First-principles data

Task: estimate the r²SCAN+SOC result for ZnAg₂Se₄ (I4₁/a, #88).
Answer: mean atomic volume 21.9 Å³/atom

Measurements on unstrained GaN (wurtzite, P63mc) find an electron mobility of 1000 cm²/(V s) and a hole mobility of 30 cm²/(V s).
Q: What does PBEsol on HSE06 bands+SOC give for gallium nitride (ε_[11̄00] = -2.4%, uniaxial)?
A: The isotropically averaged electron mobility μ_e at room temperature is 1754 cm2/V·s, the electron mobility parallel to the applied stress at room temperature is 1725 cm2/V·s, the average electron mobility perpendicular to the stress at room temperature is 1769 cm2/V·s, the 300 K hole mobility μ_p, avg. over crystal directions is 141.5 cm2/V·s, the μ_h along the stress axis at room temperature is 299.6 cm2/V·s and the μ_p (⊥ stress, avg., 300 K) is 62.40 cm2/V·s.

Task: estimate the DFT-r2SCAN result for ZnBeMgSe₃ (P3m1, #156).
Answer: lowest zone-centre optic mode frequency (negative when imaginary) 48.53 cm-1, ε_∞ (isotropic average) 5.342, directionally averaged long-wavelength refractive index 2.311 and optical anisotropy Δn (n_e − n_o) -0.017

Q: What does LDA+SOC give for ZnAu₂Hf (P4/mmm, #123)?
A: The density of electronic states g(E) within roughly 0.2 eV on either side of the Fermi level is 0.602 states/eV per atom.

Q: What does DFT (LDA) give for NaRbGe₂H₆ (Pm, #6)?
A: The directional harmonic mean hole mass ⟨1/m_h*⟩⁻¹ is 1.535 m_0.

Q: What does LMBJ give for CdMgLi₂N₂ (R3m, #160)?
A: The directional harmonic mean hole mass ⟨1/m_h*⟩⁻¹ is 0.809 m_0.

Task: estimate the DFT-r2SCAN result for Pd₂La₂GeAs (P6̄m2, #187) (at a pressure of 2 GPa).
Answer: relative volume change -2.072 %

Task: estimate the PET-OMAD-S (machine-learned potential) result for aluminum niobate (P2/c, #13).
Answer: mean atomic volume 10.0 Å³/atom

Task: estimate the AM05 result for TaIrPtAl (R3m).
Answer: density of electronic states g(E) within roughly 0.4 eV on either side of the Fermi level 0.843 states/eV per atom

Q: What does PET-OMat-S (machine-learned potential) give for ZnCdMg₂S₄ (P3m1, #156)?
A: The lowest zone-centre optic mode frequency (negative when imaginary) is 41.00 cm-1, the lattice thermal conductivity at room temperature, averaged over x, y and z is 8.019 W/(m·K), the lattice contribution to the thermal conductivity normal to the c axis at room temperature is 9.442 W/(m·K), the lattice thermal conductivity in the c direction at room temperature is 5.173 W/(m·K) and the lattice thermal conductivity (κ_xx + κ_yy + κ_zz)/3 at room temperature with one isotope per element is 8.289 W/(m·K).

Experimentally, MgS (Fm-3m) has a highest zone-centre phonon of 240 cm⁻¹ (infrared spectroscopy).
Task: estimate the DFT-PBEsol result for magnesium sulfide (Pmmn, #59) (remark: without LO-TO splitting).
Answer: ω_max(Γ) 417 cm-1

Task: estimate the DFT-HSE06 result for Co3N (P6322) (+1.5% uniaxial strain along [0001]) (remark: doubtful: the cell isn't fully relaxed).
Answer: magnetization M 1.52 μB/atom

Q: What does r²SCAN+D3(BJ)-ATM+SOC give for LaZnPN (R3m)?
A: The density of electronic states g(E) within roughly 0.2 eV on either side of the Fermi level is 0.906 states/eV per atom and the average Fermi velocity is 2.468 10⁵ m/s.

Q: What does DFT-r2SCAN give for HfZn₂O₄ (Cmmm, #65)?
A: The electron effective mass is 0.33 m_0.

Q: What does DFT-HSE06 give for LiRh₂Zr (P4/mmm, #123) (shear strain of +3.6% between the [110] and [001] directions)?
A: The theoretical electronic band gap is 0.00 eV.

Q: What does rVV10 give for phosphorus trichloride (P6₃, #173) (at a pressure of 0.5 GPa)?
A: The mean atomic volume is 26.9 Å³/atom.

Task: estimate the HISS+SOC result for SnHgSe (Cmme, #67) (+2% biaxial strain parallel to (001), zero out-of-plane strain).
Answer: density of electronic states g(E) within roughly 0.2 eV on either side of the Fermi level 0.084 states/eV per atom

Q: What does B3PW91 give for Cs3Li2I5 (Imm2)?
A: The theoretical min. direct gap is 5.056 eV.

Q: What does HSE12s+SOC give for WV (Fd3̄m, #227) (superlattice period 2 + 2)?
A: The density of electronic states g(E) within roughly 0.4 eV on either side of the Fermi level is 0.880 states/eV per atom.

Task: estimate the AM05 result for LaMg₆Ca (P6̄m2, #187) (remark: doubtful: it includes the strain energy of another functional's geometry).
Answer: ΔE_f -0.05 eV atom⁻¹

Task: estimate the OFR2 result for InNi₂Ag (P6₃/mmc, #194).
Answer: ΔE_f 0.06 eV atom⁻¹

As measured, Mg3BN3 (P63/mmc) at ambient pressure has a volume of 12.46 Å³/atom (diffraction).
Q: What does DFT-r2SCAN give for magnesium boron nitride (P4/mmm, #123) (at a pressure of 8 GPa)?
A: The mean atomic volume is 10.0 Å³/atom.

Q: What does optB86b-vdW give for ZrAlB4 (Pmmm) (1 + 1 superlattice)?
A: The density of electronic states g(E) within roughly 0.4 eV on either side of the Fermi level is 0.162 states/eV per atom.

Q: What does DFT-r2SCAN give for Al₈As₇N (F4̄3m, #216)?
A: The max. Γ phonon freq. (computed cell) is 436.5 cm-1 and the alloy formation enthalpy from the F4̄3m parent compounds AlAs and AlN is 162.8 meV/atom.